DFT results

Q: What does DFT-LDA give for hexagonal hafnium disulfide (HfS2) in P6_3mc, No. 186?
A: The calculated bandgap is 0.80 eV.
When HfS2 (1T, CdI2-type, P-3m1) is measured, the band gap is 1.99 eV (300 K, optical absorption).

Task: estimate the DFT (PBE) result for trigonal K2Sn2AsSb in P3m1, No. 156.
Answer: calculated bandgap 0.25 eV

Task: estimate the r2SCAN meta-GGA result for rock-salt KCl in Fm-3m.
Answer: calculated bandgap 5.83 eV
When it is measured, the band gap is 8.4 eV (rocksalt).

Task: estimate the HSE06@PBE result for tetragonal zinc yttrium selenide ZnY2Se4 in I-42m, No. 121.
Answer: calculated bandgap 2.44 eV

Q: What does HSE06@PBE give for monoclinic GeSi2O6 in C2, No. 5 (uniaxial strain ∥ [001]: -0.75%)?
A: The calculated bandgap is 6.50 eV.

Q: What does PBE+D3(BJ) give for orthorhombic Te6O11Br2 in Cmcm, No. 63?
A: The calculated bandgap is 2.64 eV.

Q: What does MS2 give for Hg2SeTe in P3m1 (on the lattice of Cd2SeTe)?
A: The calculated bandgap is 0.00 eV.

Task: estimate the DFT (PBE) result for hexagonal TaWCo6 intermetallic in P-6m2, No. 187 (uniaxial strain ∥ [0001]: -2%).
Answer: calculated bandgap 0.00 eV

Q: What does GLLB-SC give for trigonal cadmium zinc bromide Cd2ZnBr6 in P-3m1, No. 164?
A: The calculated bandgap is 4.71 eV.

Task: estimate the B3LYP result for cubic indium aluminum arsenide InAl3As4 in P-43m, No. 215 (uniaxial strain ∥ [001]: +1.5%).
Answer: calculated bandgap 2.33 eV

Q: What does DFT (PBE) give for orthorhombic GeSi3O8 in Cmmm, No. 65 ((001)-plane biaxial strain: +0.8%)?
A: The calculated bandgap is 3.84 eV.

Q: What does r²SCAN+rVV10 give for TiCrO2Br2 in Pmm2?
A: The calculated bandgap is 0.00 eV.

Q: What does r2SCAN meta-GGA give for phase III sodium sulfate?
A: The calculated bandgap is 5.96 eV.

Q: What does DFT (PBE) give for tetragonal europium cobalt silicide EuCo2Si2 in I4/mmm, No. 139 ((001)-plane biaxial strain: -2%)?
A: The calculated bandgap is 0.00 eV.
In experiments on unstrained EuCo2Si2 (I4/mmm), the band gap is 0 eV (a metal, no gap).

Task: estimate the HSE06 hybrid DFT result for triclinic SnGe2O6 in P1, No. 1 (P1-ordered, unlike-pair fraction 67%).
Answer: calculated bandgap 4.48 eV

Task: estimate the HSE06@PBE result for In2AlP3 in Cc.
Answer: calculated bandgap 2.24 eV